Computed values

| formula | space group | case | theory | remark | electron affinity [eV] | measured |
|---|---|---|---|---|---|---|
| Janus SnSSe | - | 2D sheet, 5L | HSE06@PBE | doubtful | 4.8 | - |
| MgZnO2 | R3m | (11-20) surface, 4.9 Å film | PBE+D3(BJ) | - | 2.9 | - |
| ordered In₀.₅Ga₀.₅As₀.₅Sb₀.₅ | #160 | (112̄0) face, 8.8-Å-thick slab | DFT-LDA | - | 4.1 | - |
| MoSeTe | P-3m1 | sheet, 3 layers | rev-vdW-DF2 | doubtful | 3.9 | - |
| ordered Ge₀.₅Sn₀.₅S₀.₅Te₀.₅ | #38 | 2D sheet, 2L | rev-vdW-DF2 | doubtful | 4.4 | - |
| Sr₂PdO₃ | #71 | (001) face, 12.7-Å-thick slab | r2SCAN meta-GGA | - | 2.3 | - |
| zincblende CuCl | - | (110) face, 5.6-Å-thick slab | r2SCAN meta-GGA | - | 3.7 | - |
| zincblende ZnSe | - | (110) face, 13.9-Å-thick slab | DFT (PBE) | - | 3.9 | electron affinity = 4.12 eV ((110) face, photoemission ionisation energy minus band gap) |
| hexagonal InN | - | (112̄0) face, 7.1-Å-thick slab | DFT (PBEsol) | - | 4.9 | InN (P63mc): electron affinity = 5.8 eV (approximate) |
| rock-salt RbF | Fm-3m | (001) surface, 17.2 Å film | HSE06 hybrid DFT | - | 0.6 | - |
| Ga₂O₃ | - | thin film exposing the (100) face, ~12 Å thick, outermost Ga replaced by In | DFT (PBE) | - | 4.7 | - |
| SnPtS2Se2 | P2/m | sheet, 2 layers | DFT-LDA | - | 5.0 | - |
| 3R-MoSSe | #160 | 2D sheet, 3L | HSE06 hybrid DFT | doubtful | 5.3 | - |
| delta-ZnCl₂ | - | (100) face, 6.4-Å-thick slab | DFT (PBEsol) | - | 3.0 | - |
| ordered In₀.₅Ga₀.₅N | #31 | (100) face, 6.7-Å-thick slab | DFT (PBEsol) | - | 4.6 | - |
| In₂GaSb₃ | #156 | (112̄0) face, 4.5-Å-thick slab | DFT (PBEsol) | - | 3.8 | - |